PBE+U predicts that GdMg₈Li₄ (space group C2/m, monoclinic) has an average volume per atom of 22.8 Å3/atom.
Measurements on TiGe2 (Fddd) find a volume of 15.97 Å³/atom (diffraction). PBEsol gives TiSi2-type titanium digermanide an average volume per atom of 15.5 Å3/atom.